With r2SCAN meta-GGA, we obtain for ordered Rb<sub>0.5</sub>K<sub>2.5</sub>P (P3m1) an atomic volume of 35.8 A^3/atom. When unstrained HgBaSe2 (Pmc21) is measured, the volume is 30.76 Å³/atom (153 K, diffraction). Calculations on HgBaSe<sub>2</sub> (Amm2) (-1% axial strain in the [100] direction) with DFT (PBEsol) yield an atomic volume of 30.2 A^3/atom. With DFT (PBEsol), we obtain for RhCsS<sub>2</sub> (R-3m) an atomic volume of 21.6 A^3/atom. Measurements on Gd2O2S (P-3m1) find a volume of 17.15 Å³/atom (293 K, diffraction). With DFT (PBEsol), we obtain for hexagonal Gd2O2S (P-3m1) an atomic volume of 16.7 A^3/atom. Experimentally, AlAgSe2 (I-42d) has a volume of 23.83 Å³/atom (diffraction). Calculations on AlAgSe<sub>2</sub> (P4<sub>2</sub>/m) with r2SCAN meta-GGA yield an atomic volume of 29.9 A^3/atom. With HSE06 hybrid DFT, we obtain for Co2NiGe2 (R3m) (+1.6% uniaxial strain along [11-20]) an atomic volume of 11.7 A^3/atom. Calculations on Hg<sub>2</sub>CdS<sub>3</sub> (Imm2) with DFT (PBEsol) yield an atomic volume of 25.1 A^3/atom. With r2SCAN meta-GGA, we obtain for Cu<sub>3</sub>AuPt<sub>2</sub> (P4/mmm) an atomic volume of 13.7 A^3/atom. In the lab, VYO4 (I41/amd) shows a volume of 13.28 Å³/atom (diffraction). With r2SCAN+rVV10, we obtain for VYO<sub>4</sub> (Cmcm) an atomic volume of 14.6 A^3/atom. With r2SCAN+rVV10, we obtain for HfSn<sub>3</sub>O<sub>8</sub> (C2/m) an atomic volume of 12.1 A^3/atom. With rVV10, we obtain for 2H-WTe2 (P63/mmc) an atomic volume of 26.6 A^3/atom. With r2SCAN meta-GGA, we obtain for Bi<sub>3</sub>Al<sub>2</sub>Ga (Imm2) an atomic volume of 32.2 A^3/atom.